Relaxed structures from a DFT study of Ag on Li's site in LiNbO3 (R3c)

They can include metastable forms and reference structures, such as a clean host or a free molecule. Learned potentials proposed many of the starting structures, and made any amorphous part.

A periodic cell (AgLi37Nb38O114, charge +2, atomic moments summing to 1.8 μB), relaxed in r2SCAN:
190
Lattice="7.7065 10.3818 4.6279 12.8441 -1.4831 -4.6279 -5.1376 11.8649 -4.6279" pbc="T T T"
Ag 7.706 10.38 -9.191
O 8.381 8.936 -7.707
O 6.118 10.516 -7.708
O 8.617 11.685 -7.708
Li 5.129 8.892 -6.955
Li 10.286 8.89 -6.955
Li 7.707 13.361 -6.959
Nb 10.293 5.932 -6.225
Nb 2.559 10.363 -6.225
Nb 7.706 10.382 -6.175
Nb 10.263 14.845 -6.224
O 12.155 3.039 -5.368
O 9.277 4.575 -5.357
O 6.81 5.749 -5.364
O 4.454 7.471 -5.364
O 9.585 7.483 -5.382
O 1.578 9.01 -5.351
O 6.721 9.005 -5.367
O 11.849 9.02 -5.364
O -0.877 10.198 -5.367
O 4.255 10.203 -5.379
O 9.388 10.22 -5.362
O 1.892 11.921 -5.358
O 7.004 11.92 -5.365
O 12.165 11.922 -5.365
O 4.141 13.471 -5.365
O 9.274 13.457 -5.38
O 11.945 14.647 -5.355
O 6.811 14.651 -5.363
O 9.581 16.371 -5.35
O 11.837 17.904 -5.368
O 11.954 5.76 -5.349
Li 10.276 2.992 -4.629
Li 2.569 7.408 -4.616
Li 7.708 7.405 -4.616
Li 12.848 7.419 -4.616
Li 0.023 11.848 -4.628
Li 5.126 11.867 -4.615
Li 10.284 11.876 -4.626
Li 7.699 16.316 -4.615
Li 12.819 16.301 -4.628
Nb 10.179 0.087 -3.962
Nb -2.442 13.384 -3.963
Nb 15.382 17.669 -3.961
Nb 7.717 4.453 -3.927
Nb 12.849 4.45 -3.912
Nb -0.003 8.89 -3.913
Nb 5.126 8.897 -3.917
Nb 10.28 8.888 -3.915
Nb 2.566 13.333 -3.927
Nb 7.709 13.356 -3.916
Nb 12.832 13.354 -3.926
Nb 10.269 17.801 -3.912
O 5.819 1.542 -3.052
O 10.961 1.543 -3.051
O 8.699 3.084 -3.052
O 13.85 3.078 -3.055
O 6.022 4.269 -3.051
O 6.129 7.539 -3.052
O -1.689 8.711 -3.051
O 8.599 8.715 -3.054
O 13.737 8.719 -3.051
O 5.817 10.438 -3.053
O -1.576 11.977 -3.051
O 8.697 11.987 -3.052
O 13.838 11.978 -3.051
O 0.889 13.167 -3.052
O 6.032 13.167 -3.052
O 11.166 13.168 -3.051
O 16.301 13.165 -3.052
O 3.255 14.892 -3.051
O 13.527 14.888 -3.051
O 0.994 16.432 -3.052
O 6.127 16.434 -3.05
O 13.73 17.617 -3.052
O 10.959 19.349 -3.05
O 8.576 -0.155 -3.045
O 3.55 3.08 -3.045
O 11.168 4.264 -3.046
O 3.252 5.986 -3.05
O 8.39 5.987 -3.05
O 13.53 5.988 -3.044
O 0.99 7.532 -3.046
O 11.269 7.528 -3.049
O 3.453 8.718 -3.05
O 0.678 10.438 -3.046
O 10.955 10.434 -3.05
O 16.103 10.431 -3.046
O 3.559 11.984 -3.05
O -1.852 14.887 -3.037
O 8.392 14.893 -3.048
O 11.269 16.437 -3.046
O 16.392 16.401 -3.044
O 3.46 17.626 -3.047
O 8.596 17.62 -3.044
Li 7.689 1.497 -2.29
Li 5.137 5.943 -2.31
Li 10.275 5.932 -2.31
Li 15.395 5.918 -2.31
Li -0.003 5.952 -2.31
Li 2.569 10.379 -2.31
Li 7.705 10.379 -2.309
Li 12.835 10.375 -2.309
Li 0.022 14.835 -2.288
Li 5.145 14.824 -2.309
Li 10.273 14.829 -2.31
Li 15.406 14.807 -2.29
Li 7.725 19.271 -2.31
Nb 0.044 3.045 -1.665
Nb 17.888 7.412 -1.665
Nb 5.184 20.683 -1.665
Nb 5.16 2.997 -1.639
Nb 10.275 2.968 -1.605
Nb 2.564 7.415 -1.605
Nb 7.702 7.417 -1.607
Nb 12.844 7.411 -1.604
Nb 0.001 11.86 -1.606
Nb 5.141 11.864 -1.607
Nb 10.271 11.859 -1.608
Nb 15.374 11.869 -1.639
Nb 2.582 16.277 -1.638
Nb 7.707 16.315 -1.604
Nb 12.838 16.312 -1.605
O 1.944 0.07 -0.798
O 19.515 10.545 -0.798
O 1.657 20.525 -0.797
O 4.157 1.595 -0.738
O 1.667 2.79 -0.723
O 6.808 2.789 -0.736
O 4.443 4.5 -0.738
O 9.582 4.509 -0.732
O 11.848 6.048 -0.737
O 1.565 6.052 -0.736
O 6.705 6.05 -0.74
O 4.239 7.23 -0.735
O 9.38 7.235 -0.734
O 14.523 7.23 -0.733
O 17.299 8.947 -0.728
O 1.881 8.959 -0.738
O 7.023 8.957 -0.736
O 12.166 8.954 -0.736
O 4.143 10.502 -0.735
O 9.278 10.501 -0.735
O 14.427 10.497 -0.739
O 1.682 11.692 -0.731
O 6.813 11.683 -0.735
O 11.953 11.68 -0.739
O 17.088 11.698 -0.74
O 4.455 13.41 -0.74
O 9.592 13.404 -0.735
O 14.728 13.4 -0.737
O 11.851 14.94 -0.732
O 1.577 14.953 -0.737
O 6.709 14.957 -0.735
O 4.242 16.145 -0.738
O 9.385 16.135 -0.736
O 1.873 17.848 -0.741
O 7.025 17.86 -0.734
O 4.15 19.405 -0.726
Li 2.55 4.475 0.01
Li 7.695 4.453 0.001
Li 5.138 8.895 -0.017
Li 10.276 8.9 -0.017
Li 15.397 8.885 0.01
Li 7.703 13.346 -0.017
Li 12.844 13.335 0
Li 2.576 13.354 0
Li 5.156 17.79 0.011
Nb 5.131 5.925 0.701
Nb 10.263 5.906 0.686
Nb 2.552 10.402 0.686
Nb 7.705 10.379 0.703
Nb 12.849 10.379 0.7
Nb 5.135 14.835 0.701
Nb 10.301 14.832 0.686
O 3.455 5.743 1.585
O 5.805 7.47 1.568
O 10.976 7.466 1.568
O 3.546 9.004 1.567
O 8.7 9.019 1.583
O 13.843 9.018 1.584
O 6.028 10.197 1.581
O 11.173 10.189 1.568
O 8.386 11.922 1.582
O 6.135 13.479 1.57
O 8.593 14.668 1.568
O 5.816 16.377 1.585
Li 7.686 7.437 2.284
Li 10.263 11.834 2.275
Li 5.167 11.867 2.288

A periodic cell (AgLi37Nb38O114, charge +4), relaxed in r2SCAN with forces of up to 0.11 eV/Å left:
190
Lattice="7.7065 10.3818 4.6279 12.8441 -1.4831 -4.6279 -5.1376 11.8649 -4.6279" pbc="T T T"
Ag 7.705 10.382 -9.094
O 8.366 9.004 -7.806
O 6.182 10.498 -7.806
O 8.567 11.643 -7.806
Li 5.119 8.874 -6.976
Li 10.304 8.895 -6.976
Li 7.693 13.375 -6.976
Nb 10.301 5.953 -6.247
Nb 2.572 10.347 -6.247
Nb 10.242 14.844 -6.247
Nb 7.705 10.381 -6.146
O 12.157 3.006 -5.374
O 9.27 4.591 -5.381
O 6.806 5.745 -5.384
O 11.951 5.755 -5.362
O 4.454 7.475 -5.385
O 9.579 7.506 -5.418
O 1.575 9.019 -5.362
O 6.73 8.99 -5.391
O 11.849 9.019 -5.385
O -0.908 10.215 -5.375
O 4.278 10.198 -5.418
O 9.398 10.233 -5.392
O 1.908 11.922 -5.381
O 6.988 11.923 -5.391
O 12.171 11.921 -5.384
O 9.258 13.443 -5.418
O 4.139 13.479 -5.384
O 11.937 14.632 -5.381
O 6.814 14.652 -5.385
O 9.589 16.372 -5.362
O 11.867 17.925 -5.374
Li 10.283 3.037 -4.667
Li 0.054 11.822 -4.667
Li 12.777 16.287 -4.667
Li 2.564 7.411 -4.63
Li 7.71 7.397 -4.629
Li 12.848 7.416 -4.63
Li 5.118 11.87 -4.629
Li 10.287 11.878 -4.629
Li 7.702 16.32 -4.63
Nb 10.139 0.158 -4.047
Nb 7.745 4.459 -3.957
Nb 2.556 13.307 -3.958
Nb -2.366 13.385 -4.047
Nb 12.813 13.377 -3.958
Nb 15.342 17.601 -4.047
Nb 12.849 4.45 -3.927
Nb -0.005 8.891 -3.927
Nb 5.115 8.894 -3.927
Nb 10.287 8.883 -3.928
Nb 7.711 13.368 -3.927
Nb 10.269 17.803 -3.927
O 8.611 -0.159 -3.054
O 5.814 1.541 -3.07
O 10.972 1.539 -3.073
O 3.547 3.087 -3.065
O 8.7 3.079 -3.081
O 13.852 3.075 -3.073
O 6.022 4.274 -3.067
O 11.163 4.261 -3.072
O 3.248 5.991 -3.062
O 8.39 5.986 -3.067
O 13.526 5.983 -3.054
O 0.985 7.541 -3.054
O 6.13 7.543 -3.072
O 11.274 7.528 -3.061
O -1.697 8.712 -3.073
O 3.448 8.719 -3.061
O 8.599 8.716 -3.077
O 13.735 8.718 -3.062
O 0.675 10.447 -3.072
O 5.815 10.44 -3.077
O 10.951 10.437 -3.073
O 16.102 10.429 -3.065
O -1.586 11.974 -3.073
O 3.556 11.986 -3.067
O 8.7 11.99 -3.077
O 13.836 11.978 -3.068
O 0.883 13.172 -3.081
O 6.033 13.165 -3.073
O 11.169 13.173 -3.067
O 16.306 13.166 -3.07
O -1.877 14.867 -3.053
O 3.257 14.893 -3.068
O 8.392 14.899 -3.061
O 13.532 14.895 -3.081
O 0.994 16.439 -3.07
O 6.13 16.437 -3.062
O 11.276 16.438 -3.072
O 16.381 16.437 -3.054
O 3.465 17.63 -3.065
O 8.604 17.622 -3.054
O 13.729 17.632 -3.073
O 10.96 19.359 -3.073
Li 7.685 1.495 -2.302
Li 10.279 5.936 -2.335
Li 15.384 5.911 -2.334
Li -0.006 5.967 -2.333
Li 5.141 5.966 -2.324
Li 2.568 10.375 -2.335
Li 7.705 10.382 -2.331
Li 12.811 10.368 -2.324
Li 0.019 14.842 -2.302
Li 5.164 14.81 -2.324
Li 10.268 14.834 -2.335
Li 15.411 14.808 -2.302
Li 7.737 19.267 -2.334
Nb 5.186 3.046 -1.692
Nb 0.079 3.066 -1.715
Nb 17.853 7.435 -1.715
Nb 15.317 11.868 -1.692
Nb 2.612 16.23 -1.692
Nb 5.183 20.642 -1.715
Nb 10.282 2.959 -1.628
Nb 2.563 7.412 -1.612
Nb 7.702 7.425 -1.625
Nb 12.848 7.412 -1.611
Nb -0.01 11.861 -1.629
Nb 5.146 11.862 -1.625
Nb 10.267 11.857 -1.625
Nb 7.705 16.32 -1.611
Nb 12.844 16.323 -1.628
O 1.788 0.047 -0.773
O 4.141 1.562 -0.793
O 1.677 2.78 -0.752
O 6.799 2.786 -0.756
O 1.556 6.05 -0.754
O 6.695 6.062 -0.754
O 9.379 7.232 -0.752
O 14.532 7.223 -0.755
O 7.02 8.962 -0.758
O 17.302 8.962 -0.752
O 19.613 10.425 -0.774
O 4.14 10.507 -0.752
O 9.277 10.499 -0.758
O 6.818 11.685 -0.759
O 11.951 11.668 -0.754
O 17.125 11.706 -0.793
O 4.47 13.416 -0.754
O 9.596 13.407 -0.752
O 14.737 13.396 -0.756
O 1.579 14.965 -0.756
O 1.849 17.877 -0.793
O 7.028 17.874 -0.754
O 4.136 19.403 -0.752
O 1.713 20.673 -0.774
O 4.442 4.491 -0.739
O 9.582 4.507 -0.747
O 11.851 6.051 -0.747
O 4.236 7.234 -0.733
O 1.881 8.957 -0.747
O 12.166 8.952 -0.733
O 14.439 10.502 -0.738
O 1.68 11.695 -0.747
O 11.854 14.944 -0.747
O 6.713 14.961 -0.733
O 9.383 16.139 -0.747
O 4.235 16.154 -0.739
Li 5.144 8.91 -0.062
Li 10.26 8.9 -0.062
Li 7.711 13.336 -0.062
Li 2.557 4.49 -0.003
Li 7.681 4.46 -0.037
Li 15.381 8.87 -0.003
Li 12.845 13.323 -0.037
Li 2.588 13.363 -0.037
Li 5.176 17.786 -0.004
Nb 5.139 5.941 0.7
Nb 10.256 5.88 0.65
Nb 2.53 10.422 0.65
Nb 7.704 10.381 0.683
Nb 12.832 10.38 0.699
Nb 5.141 14.823 0.7
Nb 10.326 14.843 0.65
O 8.701 9.016 1.548
O 6.023 10.203 1.548
O 8.39 11.928 1.548
O 3.459 5.736 1.574
O 5.828 7.477 1.594
O 10.969 7.464 1.561
O 3.546 9.014 1.562
O 13.852 9.029 1.574
O 11.159 10.209 1.594
O 6.128 13.46 1.594
O 8.599 14.668 1.562
O 5.804 16.381 1.574
Li 7.711 7.427 2.207
Li 5.143 11.854 2.206
Li 10.261 11.865 2.206

A periodic cell (AgLi37Nb38O114, charge -1, atomic moments summing to 0.9 μB), relaxed in r2SCAN:
190
Lattice="7.7065 10.3818 4.6279 12.8441 -1.4831 -4.6279 -5.1376 11.8649 -4.6279" pbc="T T T"
O 8.395 8.91 -7.612
O 6.091 10.51 -7.591
O 8.639 11.716 -7.603
Li 5.13 8.892 -6.915
Li 10.284 8.897 -6.921
Li 7.696 13.352 -6.92
Nb 10.28 5.936 -6.228
Nb 2.576 10.399 -6.238
Nb 7.699 10.38 -6.235
Nb 10.266 14.834 -6.23
O 9.286 4.569 -5.352
O 6.817 5.774 -5.362
O 11.95 5.789 -5.353
O 4.453 7.477 -5.356
O 9.582 7.473 -5.353
O 1.594 9.013 -5.36
O -0.838 10.164 -5.383
O 12.141 11.918 -5.356
O 11.95 14.658 -5.357
O 9.561 16.355 -5.354
O 11.78 17.881 -5.387
O 12.158 3.104 -5.34
O 6.716 9.018 -5.334
O 11.857 9.021 -5.349
O 4.244 10.211 -5.347
O 9.383 10.2 -5.346
O 1.871 11.924 -5.347
O 7.027 11.922 -5.337
O 4.141 13.47 -5.336
O 9.285 13.465 -5.348
O 6.817 14.659 -5.338
Li 10.29 2.953 -4.614
Li 2.574 7.422 -4.615
Li 7.703 7.421 -4.609
Li 12.849 7.413 -4.607
Li -0.001 11.857 -4.614
Li 5.141 11.87 -4.614
Li 10.265 11.859 -4.613
Li 7.702 16.316 -4.606
Li 12.831 16.323 -4.622
Nb 10.273 -0.013 -3.916
Nb 7.708 4.448 -3.922
Nb 12.823 4.42 -3.937
Nb 0.014 8.897 -3.922
Nb 5.14 8.905 -3.913
Nb 10.262 8.901 -3.918
Nb 2.576 13.341 -3.924
Nb 7.707 13.34 -3.912
Nb -2.558 13.359 -3.9
Nb 12.833 13.356 -3.923
Nb 10.28 17.798 -3.925
Nb 15.418 17.781 -3.901
O 5.818 1.542 -3.055
O 6.023 4.29 -3.062
O 13.728 8.734 -3.055
O 13.806 11.978 -3.061
O 16.29 13.17 -3.051
O 8.587 17.609 -3.057
O 8.559 -0.169 -3.041
O 10.927 1.537 -2.977
O 3.553 3.083 -3.04
O 8.682 3.099 -3.024
O 13.837 3.08 -3.038
O 11.157 4.283 -3.004
O 3.262 6.008 -3.049
O 8.39 5.994 -3.047
O 13.507 6.01 -3.048
O 0.997 7.526 -3.049
O 6.123 7.533 -3.039
O 11.25 7.539 -3.041
O -1.673 8.722 -3.048
O 3.461 8.734 -3.048
O 8.59 8.725 -3.03
O 0.688 10.433 -3.034
O 5.827 10.442 -3.035
O 10.948 10.439 -3.034
O 16.096 10.439 -3.037
O -1.564 11.98 -3.031
O 3.563 11.977 -3.04
O 8.695 11.978 -3.036
O 0.9 13.167 -3.033
O 6.029 13.17 -3.035
O 11.153 13.182 -3.046
O -1.854 14.891 -3.039
O 3.263 14.878 -3.046
O 8.397 14.881 -3.04
O 13.524 14.885 -3.038
O 0.995 16.418 -3.045
O 6.123 16.425 -3.048
O 11.263 16.433 -3.042
O 16.398 16.405 -3.045
O 3.449 17.623 -3.026
O 13.728 17.617 -3.031
O 10.96 19.328 -3.037
Li 7.707 1.482 -2.309
Li 5.135 5.937 -2.307
Li 10.267 5.931 -2.297
Li 15.371 5.908 -2.318
Li -0.006 5.96 -2.287
Li 2.571 10.378 -2.304
Li 7.703 10.383 -2.298
Li 12.829 10.375 -2.304
Li 0.008 14.825 -2.3
Li 5.142 14.826 -2.301
Li 10.275 14.836 -2.307
Li 15.407 14.827 -2.301
Li 7.741 19.259 -2.311
Nb 0.058 3.048 -1.677
Nb 17.895 7.403 -1.661
Nb 5.199 20.689 -1.657
Nb 5.159 2.968 -1.614
Nb 10.29 2.957 -1.609
Nb 2.574 7.413 -1.607
Nb 7.702 7.406 -1.605
Nb 12.838 7.385 -1.62
Nb -0.009 11.87 -1.605
Nb 5.134 11.864 -1.597
Nb 10.281 11.87 -1.606
Nb 15.384 11.881 -1.608
Nb 2.563 16.289 -1.604
Nb 7.717 16.315 -1.609
Nb 12.852 16.324 -1.606
O 2.155 0.08 -0.781
O 4.445 4.515 -0.752
O 12.163 8.954 -0.756
O 14.398 10.487 -0.755
O 1.565 20.335 -0.784
O 4.21 1.642 -0.683
O 1.677 2.785 -0.71
O 6.835 2.797 -0.739
O 9.573 4.513 -0.706
O 6.715 6.03 -0.737
O 11.842 6.044 -0.726
O 1.596 6.064 -0.711
O 4.254 7.236 -0.746
O 9.378 7.241 -0.721
O 14.506 7.243 -0.722
O 7.003 8.938 -0.718
O 17.29 8.926 -0.693
O 1.886 8.968 -0.743
O 4.151 10.498 -0.724
O 9.278 10.523 -0.7
O 19.345 10.77 -0.744
O 1.683 11.693 -0.728
O 6.811 11.684 -0.72
O 11.956 11.701 -0.74
O 16.982 11.723 -0.656
O 4.441 13.404 -0.732
O 9.583 13.407 -0.719
O 14.696 13.434 -0.746
O 1.565 14.919 -0.74
O 11.858 14.947 -0.732
O 6.711 14.955 -0.747
O 4.258 16.132 -0.747
O 9.398 16.142 -0.744
O 1.886 17.774 -0.677
O 7.022 17.842 -0.727
O 4.146 19.417 -0.709
Li 7.702 4.442 0.015
Li 2.574 4.453 0.021
Li 5.127 8.878 -0.007
Li 10.293 8.898 -0.015
Li 15.4 8.904 0.021
Li 12.843 13.349 0.013
Li 2.562 13.352 0.015
Li 7.691 13.355 -0.011
Li 5.14 17.793 0.019
Nb 5.128 5.905 0.692
Nb 10.248 5.891 0.692
Nb 2.543 10.402 0.695
Nb 7.704 10.357 0.697
Nb 12.86 10.366 0.684
Nb 10.305 14.836 0.687
Nb 5.127 14.85 0.699
O 5.791 7.457 1.539
O 11.176 10.175 1.531
O 6.146 13.498 1.536
O 3.45 5.741 1.578
O 10.981 7.45 1.573
O 3.527 8.998 1.566
O 8.706 9.007 1.596
O 13.836 9.006 1.577
O 6.011 10.191 1.609
O 8.6 14.694 1.574
O 5.82 16.381 1.585
O 8.344 11.882 1.667
Li 7.654 7.397 2.323
Li 10.307 11.825 2.32
Li 5.157 11.908 2.316
Ag 7.686 10.417 4.113

A periodic cell (AgLi37Nb38O114, charge +1, atomic moments summing to 0.9 μB), relaxed in r2SCAN:
190
Lattice="7.7065 10.3818 4.6279 12.8441 -1.4831 -4.6279 -5.1376 11.8649 -4.6279" pbc="T T T"
O 8.384 8.96 -7.718
O 6.131 10.538 -7.699
O 8.701 11.768 -7.546
Li 10.279 8.899 -6.96
Li 5.139 8.904 -6.95
Li 7.712 13.373 -6.919
Nb 10.288 5.934 -6.227
Nb 2.561 10.37 -6.23
Nb 7.716 10.4 -6.2
Nb 10.276 14.848 -6.224
O 12.156 3.052 -5.372
O 9.281 4.575 -5.361
O 6.813 5.755 -5.364
O 11.954 5.765 -5.353
O 4.456 7.473 -5.363
O 9.586 7.48 -5.373
O 1.582 9.012 -5.356
O 6.719 9.022 -5.372
O 11.853 9.019 -5.359
O -0.871 10.197 -5.369
O 4.252 10.208 -5.377
O 1.886 11.921 -5.359
O 12.16 11.922 -5.362
O 4.147 13.466 -5.368
O 6.812 14.652 -5.358
O 11.955 14.656 -5.352
O 9.573 16.372 -5.352
O 11.798 17.888 -5.378
O 9.385 10.201 -5.348
O 7.009 11.922 -5.345
O 9.288 13.483 -5.349
Li 10.276 2.989 -4.626
Li 2.571 7.413 -4.619
Li 7.707 7.416 -4.619
Li 12.847 7.419 -4.616
Li 0.006 11.864 -4.621
Li 5.131 11.867 -4.612
Li 10.278 11.869 -4.615
Li 7.698 16.317 -4.615
Li 12.826 16.31 -4.625
Nb 10.2 0.064 -3.951
Nb 7.712 4.455 -3.923
Nb 12.851 4.452 -3.914
Nb -0.002 8.897 -3.916
Nb 5.135 8.902 -3.923
Nb 10.277 8.891 -3.916
Nb 2.569 13.336 -3.928
Nb -2.512 13.397 -3.892
Nb 7.711 13.355 -3.911
Nb 12.837 13.352 -3.926
Nb 15.393 17.713 -3.947
Nb 10.272 17.799 -3.917
O 5.823 1.546 -3.052
O 10.965 1.545 -3.051
O 8.703 3.087 -3.051
O 6.028 4.274 -3.058
O 3.254 5.989 -3.056
O 0.993 7.533 -3.053
O 6.132 7.541 -3.054
O -1.684 8.719 -3.051
O 3.459 8.722 -3.054
O 13.733 8.722 -3.051
O 3.564 11.981 -3.052
O 13.836 11.979 -3.051
O 16.303 13.167 -3.054
O 3.266 14.882 -3.056
O 1 16.431 -3.052
O 6.128 16.436 -3.05
O 10.96 19.347 -3.051
O 8.575 -0.152 -3.049
O 3.554 3.083 -3.045
O 13.848 3.088 -3.046
O 11.171 4.269 -3.046
O 8.394 5.991 -3.048
O 13.529 5.994 -3.047
O 11.267 7.527 -3.049
O 8.599 8.717 -3.048
O 0.684 10.437 -3.045
O 5.822 10.439 -3.049
O 10.956 10.436 -3.045
O 16.104 10.433 -3.047
O -1.564 11.983 -3.05
O 8.701 11.987 -3.045
O 0.899 13.168 -3.046
O 6.032 13.17 -3.043
O 11.17 13.168 -3.047
O -1.824 14.923 -3.045
O 8.391 14.894 -3.043
O 13.527 14.887 -3.046
O 11.266 16.437 -3.041
O 16.398 16.41 -3.046
O 3.46 17.623 -3.043
O 8.592 17.621 -3.048
O 13.734 17.62 -3.04
Li 7.694 1.5 -2.294
Li 5.14 5.938 -2.315
Li 10.276 5.932 -2.306
Li 15.388 5.92 -2.309
Li -0.001 5.96 -2.312
Li 2.571 10.381 -2.31
Li 7.708 10.381 -2.303
Li 12.837 10.378 -2.31
Li 0.027 14.835 -2.293
Li 5.149 14.826 -2.309
Li 10.274 14.829 -2.31
Li 15.41 14.816 -2.296
Li 7.722 19.273 -2.311
Nb 0.048 3.055 -1.664
Nb 17.9 7.388 -1.657
Nb 5.18 20.709 -1.651
Nb 5.152 2.974 -1.618
Nb 10.276 2.966 -1.608
Nb 2.565 7.419 -1.611
Nb 7.704 7.417 -1.606
Nb 12.84 7.414 -1.606
Nb -0.003 11.862 -1.607
Nb 5.139 11.865 -1.606
Nb 10.275 11.859 -1.604
Nb 15.385 11.871 -1.632
Nb 2.58 16.274 -1.627
Nb 7.711 16.32 -1.606
Nb 12.844 16.316 -1.608
O 1.996 0.096 -0.793
O 4.446 4.512 -0.751
O 4.24 7.231 -0.751
O 19.497 10.584 -0.812
O 1.582 20.364 -0.821
O 4.168 1.62 -0.722
O 1.662 2.795 -0.705
O 6.823 2.792 -0.737
O 9.587 4.509 -0.732
O 6.712 6.046 -0.746
O 1.571 6.054 -0.737
O 11.848 6.05 -0.735
O 9.381 7.239 -0.73
O 14.513 7.24 -0.729
O 17.311 8.938 -0.718
O 1.879 8.96 -0.743
O 7.025 8.959 -0.733
O 12.162 8.959 -0.74
O 4.145 10.5 -0.735
O 9.281 10.502 -0.73
O 14.426 10.497 -0.742
O 1.68 11.688 -0.733
O 6.814 11.685 -0.73
O 11.958 11.688 -0.739
O 17.079 11.702 -0.734
O 4.454 13.407 -0.738
O 9.592 13.406 -0.735
O 14.729 13.407 -0.74
O 1.578 14.932 -0.74
O 11.853 14.942 -0.733
O 6.714 14.958 -0.739
O 4.256 16.136 -0.745
O 9.388 16.14 -0.738
O 1.892 17.795 -0.702
O 7.023 17.862 -0.734
O 4.151 19.413 -0.726
Li 2.572 4.47 0.013
Li 7.703 4.451 0.003
Li 5.135 8.891 -0.017
Li 10.277 8.901 -0.009
Li 15.406 8.889 0.006
Li 2.575 13.345 0.004
Li 12.85 13.341 0.006
Li 7.704 13.351 -0.016
Li 5.149 17.794 0.008
Nb 5.127 5.913 0.69
Nb 10.264 5.914 0.694
Nb 2.554 10.395 0.691
Nb 7.702 10.384 0.71
Nb 12.854 10.382 0.698
Nb 5.135 14.842 0.697
Nb 10.308 14.832 0.684
O 5.793 7.47 1.528
O 3.454 5.758 1.58
O 10.972 7.471 1.57
O 3.535 8.996 1.555
O 8.694 9.024 1.596
O 13.843 9.017 1.581
O 6.03 10.196 1.591
O 11.178 10.191 1.559
O 8.392 11.922 1.591
O 6.141 13.485 1.558
O 8.597 14.675 1.564
O 5.822 16.38 1.581
Li 7.662 7.418 2.293
Li 10.284 11.836 2.323
Li 5.165 11.878 2.288
Ag 7.695 10.393 4.578
